DFT results

Within DFT-r2SCAN, TaVRu2 (P4/mmm) (-1.5% biaxial strain in the (001) plane) is found to have a volume per atom of 14.4 Å³ per atom.
Within DFT-r2SCAN, Nb2W2Mo (Cm) is found to have a volume per atom of 16.6 Å³ per atom.
MgCdSe2 (P3m1) (-0.75% biaxial strain in the (11-20) plane) was studied in PET-OMat-S (machine-learned potential), where its volume per atom equals 28.2 Å³ per atom.
MgCdZn2O4 (Imm2) was studied in DFT (LDA) (remark: doubtful: the cells may differ in a second way, such as a distortion that only some of them made, so their differences needn't come from the stated change), where its volume per atom equals 10.4 Å³ per atom.
Within DFT-PBEsol, Rb2CuSbCl6 (P-3m1) (pressure: 1.5 GPa) is found to have a volume per atom of 25.3 Å³ per atom.
Within PET-OMat-S (machine-learned potential), Pt3Fe (P4/mmm) (+1.6% uniaxial strain along [100]) is found to have a volume per atom of 15.0 Å³ per atom. When unstrained Pt3Fe (Pm-3m) is measured, the volume is 14.42 Å³/atom (diffraction).
Within r²SCAN+rVV10, SnGe2Sb2S6 (R3m) is found to have a volume per atom of 23.5 Å³ per atom.
Sn3SiC2 (P3m1) (pressure: 0.5 GPa) was studied in MACE-MPA-0 (machine-learned potential), where its volume per atom equals 18.8 Å³ per atom.
Pb2ScTaO6 (P4/mmm) (pressure: 4 GPa) was studied in DFT-r2SCAN, where its volume per atom equals 13.2 Å³ per atom.
Within r²SCAN+D4, CdHg4S5 (I-4m2) is found to have a volume per atom of 25.7 Å³ per atom.
FeNiO2 (C2/m) (+0.5% uniaxial strain along [010]) was studied in DFT-PBEsol, where its volume per atom equals 9.1 Å³ per atom.
Within DFT-PBE, Ag3AsS3 (R3c) is found to have a volume per atom of 22.8 Å³ per atom. In experiments on it, the volume is 20.98 Å³/atom (diffraction).
Within Stillinger-Weber (force field), HgZnSe2 (P3m1) (pressure: 0.5 GPa) is found to have a volume per atom of 25.1 Å³ per atom.
Within DFT-PBEsol, Sn3Si5 (Cmm2) is found to have a volume per atom of 24.9 Å³ per atom.
NbP (P-6m2) ((10-10) biaxial strain, ε = -1.5%) was studied in SCAN, where its volume per atom equals 15.6 Å³ per atom.
MoSSe (P-6m2) ((0001) biaxial strain, ε = +1.2%) was studied in GFN1-xTB (tight binding) (remark: doubtful: it relaxed to a cell whose proportions differ from the given one's by over 8%), where its volume per atom equals 19.4 Å³ per atom.
Within GFN1-xTB (tight binding), GeSi5N8 (I-4) (+2% biaxial strain in the (001) plane) is found to have a volume per atom of 10.9 Å³ per atom.
Within DFT-r2SCAN, SnSiO4 (F-43m) is found to have a volume per atom of 22.1 Å³ per atom.
ψ-Au3In2 was studied in DFT-PBE, where its volume per atom equals 22.0 Å³ per atom.
WCo2Ni2Si7 (R3m) ((0001) biaxial strain, ε = +0.5%) was studied in DFT-PBEsol, where its volume per atom equals 13.2 Å³ per atom.
cubic SrNbO3 ((110) biaxial strain, ε = -1.5%) was studied in PET-OMat-S (machine-learned potential), where its volume per atom equals 13.5 Å³ per atom. Measurements on unstrained SrNbO3 (Pnma) find a volume of 13.07 Å³/atom (diffraction).
Sc3In2N5 (I4/mmm) ((110) biaxial strain, ε = +0.75%) was studied in MACE-MPA-0 (machine-learned potential), where its volume per atom equals 12.2 Å³ per atom.
Within MACE-MPA-0 (machine-learned potential), In2CS (P3m1) ((0001) biaxial strain, ε = +1%) is found to have a volume per atom of 21.3 Å³ per atom.
Bi2SbGaTe6 (Cm) (+0.75% biaxial strain in the (100) plane) was studied in rev-vdW-DF2, where its volume per atom equals 32.7 Å³ per atom.